DFT results

CAM-B3LYP run on B7N5P2 (I-4m2), at 20 GPa (remark: doubtful: the k-mesh, or the interpolation on it, may be too coarse) finished: calculated minimum direct band gap = 7.334 eV
HSE run on Al2Ge2O7 (C2/m) finished: calculated minimum direct band gap = 5.747 eV
DD-RSH-CAM run on B2PAs (P-4m2), at 16 GPa finished: calculated minimum direct band gap = 1.894 eV
DD-PBE0 run on ordered Mg0.5Hg0.5S (R-3m) finished: calculated minimum direct band gap = 3.252 eV
B3LYP run on WSSe (R3m), +1% biaxial strain in the (0001) plane finished: calculated minimum direct band gap = 2.532 eV; vs experimental value: WSSe (alloy, P63/mmc): optical gap 1.77 eV (1 layer, micro-photoluminescence peak)
r2SCAN0 run on NaAlPH (P6_3mc), at 5 GPa finished: calculated minimum direct band gap = 4.786 eV
GW (G0W0 from r2SCAN) run on CdAgCl3 (P-31m) finished: calculated minimum direct band gap = 4.249 eV
PBE0 run on ordered In0.2Ga0.4Al0.4As (Imm2) finished: calculated minimum direct band gap = 2.228 eV
TASK run on Ba2SeH2 (I4/mmm), +1% biaxial strain in the (100) plane finished: calculated minimum direct band gap = 3.455 eV
HSE run on RbNaCdO2 (C2/m) finished: calculated minimum direct band gap = 2.508 eV
r2SCAN0 run on Cs2RbTlCl4 (I4/mmm), -2% uniaxial strain along [001] finished: calculated minimum direct band gap = 5.942 eV, E_strained − E_unstrained = 2.160 meV per atom, tension-positive uniaxial stress = -0.861 GPa
HSE run on GaAl3As3Sb (Cm), -1.5% biaxial strain in the (100) plane, other dimensions held finished: calculated minimum direct band gap = 1.577 eV, E_strained − E_unstrained = 6.168 meV per atom, direction-averaged in-plane stress σ_ip (positive for tension) = -2.790 GPa
mTASK run on 8H-carborundum, +1.5% uniaxial strain along [1-100] finished: calculated minimum direct band gap = 3.634 eV; vs experimental value: unstrained SiC (cubic, F-43m): smallest direct gap 6.0 eV (300 K)
r²SCAN run on ordered Mg0.5Zn0.5I (P6_3/mmc), on the lattice of MgHgI2 finished: calculated minimum direct band gap = 2.654 eV
r²SCAN run on Ag2HgSiSe3Te (Cm), +0.75% biaxial strain in the (001) plane finished: calculated minimum direct band gap = 0.305 eV
HSE run on Li2SOH2 (Pmn2_1) finished: calculated minimum direct band gap = 4.531 eV
GGA-PBEsol run on ordered Ta0.75Nb0.25NO (P1) finished: calculated minimum direct band gap = 1.971 eV
GGA-PBEsol run on B3 beryllium monosulfide, -3% biaxial strain in the (001) plane finished: calculated minimum direct band gap = 5.396 eV
r²SCAN run on ordered Cd0.8Mg0.2S (I-4m2) finished: calculated minimum direct band gap = 1.889 eV
HISS+SOC run on ordered Ga0.625Al0.375Te0.125Se0.875 (P3m1), -1.5% biaxial strain in the (0001) plane finished: calculated minimum direct band gap = 1.377 eV
HSE run on GaBAs2 (R3m), at 5 GPa finished: calculated minimum direct band gap = 1.317 eV
BLYP run on BaYF5 (P4/mmm), -0.75% biaxial strain in the (001) plane finished: calculated minimum direct band gap = 6.485 eV
HSE run on Hf3Pt2SSe9 (P3m1), -1% uniaxial strain along [1-100] finished: calculated minimum direct band gap = 1.645 eV
HSE run on BaCu2GeS3Se (P1), -2% biaxial strain in the (100) plane finished: calculated minimum direct band gap = 1.777 eV
vdW-DF-C09 run on Cu2InGaSe2S2 (Fmm2), -2.25% uniaxial strain along [010] finished: calculated minimum direct band gap = 0.192 eV; vs experimental value: Cu2InGaSe2S2 (alloy, I-42d): band gap 1.56 eV (nanostructure, 295 K, optical absorption)
OFR2 run on Ba2SrZr3O9 (P3m1), on the lattice of Ba2SrTi3O9 finished: calculated minimum direct band gap = 3.575 eV
HSE run on Na2CaGeCl6 (R3), -1.5% biaxial strain in the (0001) plane finished: calculated minimum direct band gap = 5.147 eV
PBE0 run on YSi2TaO8 (I-4) finished: calculated minimum direct band gap = 5.897 eV
GGA-PBEsol run on BaAl2Se2Te2 (Cccm) finished: calculated minimum direct band gap = 2.498 eV
optB88-vdW run on Ra2ZrSnO6 (Fm-3m), +2% biaxial strain in the (001) plane, other dimensions held finished: calculated minimum direct band gap = 3.370 eV
HSE12 run on NaAlSiSe4 (I-4) finished: calculated minimum direct band gap = 4.192 eV, hole effective mass (harmonic mean over directions) = 1.199 m_e, isotropic shear modulus μ (Hill approximation) = 12.91 GPa, E_VRH = 32.96 GPa, elastic stiffness coefficient c11 = 49.58 GPa, elastic stiffness coefficient c12 = 11.35 GPa
HSE run on ordered Si0.5Sn0.5 (P-6m2), at 1 GPa finished: calculated minimum direct band gap = 0.728 eV